First-principles data

| formula | symmetry | case | method | remark | ΔH_f [eV per atom] | expt. |
|---|---|---|---|---|---|---|
| Ta4InTe4Se4 | F-43m | - | PET-OMAD-S (machine-learned potential) | - | -0.55 | - |
| SnSi₅C₆ | P3m1, #156 | - | LDA | doubtful: it includes the strain energy of another functional's geometry | 0.00 | - |
| TaNb3Al12 | Pmmm | - | GGA-PBE | - | -0.40 | - |
| SnNiAuIn | P3m1, #156 | - | PET-OMat-S (machine-learned potential) | - | -0.21 | - |
| YNi5 | P6/mmm | - | r²SCAN | doubtful: it includes the strain energy of another functional's geometry | -0.30 | formation enthalpy -204.6 kJ/mol (298 K, experimental value quoted from Pasturel et al.) |
| GeSb2S2Te2 | R3m | sheet, 1 layer | MACE-MPA-0 (machine-learned potential) | doubtful: it includes the strain energy of another functional's geometry | -0.14 | - |
| Ta2NbV3N6 | P-6 | - | GGA-PBEsol | - | -1.29 | - |
| Nb₂Ta₃C₅ | I4/mmm, #139 | - | WC | - | -0.71 | - |